Simulation summary

* CaCo2Si3 in Cmcm, (100) surface: DFT (r2SCAN) (remark: on the CaSi side of (100), N next to Ca, H to Si) energy of NH3's fragments side by side in r2SCAN -1.19 eV
* O8 Pb1 Sr6 in Fm-3m, No. 225: DFT (r2SCAN) density 5.38 g/cm³, energy above competing phases 18 meV/atom, cohesive energy 5.05 eV/atom
* antiferrodistortive SrTiO3: DD-r²SCANH with spin-orbit coupling theoretical band gap 3.78 eV [experiment: band gap = 3.26 eV (perovskite, single crystal, 3 K, optical absorption)]
* Fe31 P1 in Fm-3m, No. 225: DFT (r2SCAN) largest atomic moment 2.81 μB, magnetisation 2.51 T, size of the spin polarisation at Fermi level 52 %, lead of parallel spins over the best other order 78 meV per magnetic atom
* Zr3Pd4 in R-3, (3-2-12) surface: r²SCAN+rVV10 surface energy 1.91 J/m²
* As1 Ca1 I1 in P21/m, No. 11: DFT (r2SCAN) shear modulus 16 GPa, Young's modulus 37 GPa
* Cs1 Se2 Sm1 in R-3m, No. 166, As_Se: the study of a defect (r²SCAN+rVV10, against HSE06's band edges, with one trapped carrier's self-interaction removed) defect's formation energy in mid-gap, under the growth that favours it 1.09 eV
* Ce1 Co9 Si4 in I4/mcm, No. 140, (110) surface plane: DFT (r2SCAN) adsorption energy of H2O by r2SCAN -0.83 eV, adsorption energy of NH3 by r2SCAN -1.00 eV, adsorption energy of H2O less that of NH3 by r2SCAN 0.17 eV
* Ag3 Au2 in C2/m, No. 12: r²SCAN+rVV10 energy of formation -0.07 eV per atom
* Rb2 Se1 Te2 Ti1 in C2/c, No. 15: r²SCAN+rVV10 volume 36.8 Å³ per atom
* Sc3Co2Si3 in Cmcm, (010) surface: DFT (r2SCAN) work function 3.31 eV
* Li2 O7 Ti3 in P21/m, No. 11, (001) surface plane: the study of adsorption in HSE06 (starting from r²SCAN's structures) adsorption energy of OH by HSE06 2.14 eV
* Ca2Sn3O8 in C2/m: a search for hops corrected in HSE06 (with a learned potential, which alone relaxed some or all structures) (remark: here with no correction for the supercell's size) migration barrier for interstitial Cu along the easiest path, by HSE06 0.564 eV
* Ca1 N1 Ti3 in P4/mmm, No. 123, (100) surface plane: DFT (r2SCAN) surface energy 0.81 J/m²
* Ca2 Ge1 Zn5 in Cmcm, No. 63: r²SCAN+rVV10 volume 18.9 Å³ per atom
* CrB-type ScSi, (101) surface plane: r²SCAN+rVV10 work function 4.11 eV
* Ge2Se3 in R-3m: hybrid DFT (HSE06) theoretical band gap 0.00 eV [experiment: Ge2Se3 (amorphous): optical gap = 1.8 eV]
* B6 Y1 in Pm-3m, No. 221: DFT (r2SCAN) shear modulus 88 GPa, Young's modulus 227 GPa [experiment: Young's modulus = 383 GPa]
* La2Pd2In in P4/mbm: DFT (r2SCAN) volume 24.9 Å³ per atom
* Cs2 Pd3 Te4 in Fmmm, No. 69: r²SCAN+rVV10 net moment 0.00 μB per atom
* Ca1 O10 S3 in P21/c, No. 14: DFT (r2SCAN) shear modulus 20 GPa, Young's modulus 48 GPa
* ordered MgSe0.5S0.5 in P-4m2, No. 115: hybrid DFT (HSE06) theoretical band gap 3.86 eV
* Sc5MgAl4 in P4/mmm: DFT (r2SCAN) bulk modulus 74 GPa
* Cs2AgSbCl6 double perovskite: G0W0 with the Bethe-Salpeter equation (from r²SCAN) (remark: estimated for the indirect exciton, with the direct one at 3.40 eV) theoretical optical gap by G0W0 and the Bethe-Salpeter equation 2.23 eV
* Se3 Th2 in Pnma, No. 62, (201) surface plane: DFT (r2SCAN) surface energy 0.77 J/m²
* Cr1 F4 Rb1 in Pbcm, No. 57: r²SCAN+U largest atomic moment 2.36 μB, magnetisation 0.00 T, lead of parallel spins over the best other order -11 meV per magnetic atom
* Ge2 Ir3 La1 in P6/mmm, No. 191: DFT (r2SCAN) shear modulus 103 GPa, Young's modulus 263 GPa
* ScSb3Te6 in R-3m: r²SCAN+rVV10 volume 32.4 Å³ per atom
* Ba2 Ca1 Sb2 in P21/c, No. 14: r²SCAN+rVV10 density 4.49 g/cm³, energy above competing phases 14 meV/atom, cohesive energy 3.73 eV/atom
* Al1 In26 P27 in F-43m, No. 216: r²SCAN+rVV10 theoretical band gap 1.14 eV
* C1 Ga1 Ta3 in Cmcm, No. 63: DFT (r2SCAN) elongation of the equilibrium shape 1.14, flatness of the equilibrium shape 1.06, share of the equilibrium shape on its main form of face 47.2 %, mean surface energy of the equilibrium shape 2.50 J/m², formation energy of a 5 nm particle -0.258 eV per atom, sphericity of the equilibrium shape 0.91
* LiNi2Sn in Fm-3m: DFT (r2SCAN) bulk modulus 124 GPa